## Zr4VC5 (R-3m), under biaxial strain of -1.5% in the (0001) plane
PET-MAD-S 1.6 (machine-learned potential) results
average volume per atom: 12 Å³/atom

## BaCaZr2O6 (Cmmm)
GGA-PBEsol results
average volume per atom: 14 Å³/atom

## Na4BaS2I2 (P4/mmm)
HSE06@PBE results
calculated electronic band gap: 3.0 eV

## SnGeSi2O8 (C2)
HSE06@PBE results
calculated electronic band gap: 5.1 eV

## Ta2Ru2Ni3Si8 (R3m), under biaxial strain of +1.5% in the (0001) plane
LDA results
N(E) within ~0.4 eV of EF: 0.490 states/eV per atom

## Sr2ZnS3 (Pnma), under biaxial strain of -2.4% in the (001) plane
HSE06@PBE results
calculated electronic band gap: 3.6 eV

## NiAsVO5 (C2/c)
r²SCAN results
max. atomic spin moment ms: 1.870 μB

## HfPtS4 (P2/m), (100) biaxial strain, ε∥ = +1.5%, ε⊥ = 0
PBE+D3(BJ) results
average distance from each atom to its closest neighbor: 2.453 Å
smallest first-neighbour distance of platinum: 2.428 Å
maximum distance from Pt to its first-shell neighbors: 2.445 Å

## InGa2N3 (P3m1)
PET-MAD-S 1.6 (machine-learned potential) results
bulk modulus: 167 GPa

## GaSe, 2D sheet, in-plane uniaxial ε = -1.5%, ⊥ shortest lattice translation
GGA-PBE results
electron affinity (EA): 3.9 eV

## BAs (P63/mmc), +4.5% axial strain along [11-20] at fixed cross-section
LDA results
E(ε) − E(0): 36.85 meV per atom
tension-positive uniaxial stress: 14.20 GPa

## OsC2 (Pmmn)
GGA-PBEsol results
N(E) within ~0.4 eV of EF: 0.315 states/eV per atom

## Sb2AsPF (C2/m), under biaxial strain of -2% in the (001) plane
PBE+D3(BJ) results
average volume per atom: 21 Å³/atom

## Sn2GeSeTe2 (P3m1)
PET-OMat-S (machine-learned potential) results
average volume per atom: 30 Å³/atom

## hexagonal GaTe
PBE+D3(BJ) results
remark: without LO-TO splitting
top zone-centre optical mode: 287 cm^-1
experiment: GaTe (P63/mmc): highest zone-centre phonon = 287.3 cm⁻¹ (film, 9 nm, Raman)

## In3BP2As2 (R3m)
GFN1-xTB (tight binding) results
average volume per atom: 23 Å³/atom

## NaMn4O8 (R-3m)
GGA-PBE results
total magnetic moment per atom: 0.8 μB/atom

## PbSrZrSnO6 (P4/mmm), P = 5 GPa
GGA-PBEsol results
(V − V0)/V0: -2.838 %

## ordered Hf0.5Zr0.5O2 (Pc), (001) biaxial strain, ε∥ = -2.4%, ε⊥ = 0
GGA-PBEsol results
remark: doubtful
electron effective mass: 1.24 mₑ

## InF3 (Pm-3m), -1% biaxial strain in the (110) plane
GW (G₀W₀@PBE) results
calculated electronic band gap: 7.2 eV
experiment: unstrained InF3 (R-3c): band gap = 8.2 eV

## ordered ReS1.5Se0.5, 2D sheet, in the W2S3Se lattice
GGA-PBE results
remark: doubtful
WF: 4.4 eV

## Ge2Bi2Te5 (Cm)
HSE06@PBE results
calculated electronic band gap: 0.4 eV

## rock-salt InN (Fm-3m)
GGA-PBE results
bulk modulus: 159 GPa
experiment: bulk modulus = 170 GPa

## orthorhombic RuB2, +2% uniaxial strain parallel to [001]
MACE-MPA-0 (machine-learned potential) results
E(ε) − E(0): 6.359 meV per atom
tension-positive uniaxial stress: 11.27 GPa